Calculated properties

## (100)-oriented tetragonal Ga2BAs3 surface [I-4m2, #119], 9.4 Å thick
HISS results
calculated band gap: 0.86 eV

## (001)-oriented orthorhombic Cu-Sn compound CuSn2 surface [Pnma, #62], 17.6 Å thick
SG4 results
calculated band gap: 0.00 eV

## Y4PtCu3 [Pmm2]
r2SCAN+rVV10 results
calculated band gap: 0.00 eV

## (001)-oriented monoclinic Ag-Sn compound Ag3Sn4 surface [C2/m, #12], 5.5 Å thick
HSE06 hybrid DFT results
calculated band gap: 0.00 eV

## (11-20)-oriented hexagonal titanium tin bismuth nitride Ti4SnBiN2 surface [P-6m2, #187], 4.8 Å thick
HSE06 hybrid DFT results
calculated band gap: 0.00 eV

## orthorhombic calcium cobalt nickel oxide Ca4Co3NiO4 [Fmmm, #69]
HSE06 hybrid DFT results
remark: doubtful: the run may have ended in a false, metastable or unconverged electronic or spin state
calculated band gap: 0.00 eV

## (10-10)-oriented hexagonal ytterbium gold indium germanide Yb3AuIn3Ge2 surface [P-62m, #189], 18.9 Å thick
r2SCAN meta-GGA results
calculated band gap: 0.00 eV
lab value: bulk Yb3AuIn3Ge2 (P-62m): band gap = 0 eV (metallic, no gap)

## tetragonal W-Co-Pt compound W2CoPt [I4/mmm, #139]
r2SCAN+rVV10 results
calculated band gap: 0.00 eV

## Cd2SnO4 [C2/m], (100) surface, 10.0 Å film
HSE06 hybrid DFT results
calculated band gap: 2.23 eV

## rhombohedral VTe2H [R3m, #160]
HSE06+D3 results
calculated band gap: 1.27 eV

## Ti3RhCo2Ir6 [P2/m]
HSE06 hybrid DFT results
calculated band gap: 0.00 eV

## orthorhombic strontium tin oxide Sr2SnO4 [Cmce, #64]
r2SCAN meta-GGA results
calculated band gap: 3.67 eV
lab value: optical gap = 4.6 eV (roughly, at an unstated temperature, by optical absorption)

## orthorhombic Ti4Ru2Fe4Ir2Zn3Ga [Fmm2, #42]
PBEsol+DMFT results
calculated band gap: 0.00 eV

## orthorhombic calcium bismuth oxide CaBi2O4 [Fdd2, #43]
HSE12s results
calculated band gap: 2.09 eV

## orthorhombic Ag2CdSiTe4 [Fmm2, #42]
HSE06 hybrid DFT results
calculated band gap: 1.12 eV

## InGa3Se3S [Pm]
PBEsol+D3(BJ) results
calculated band gap: 0.86 eV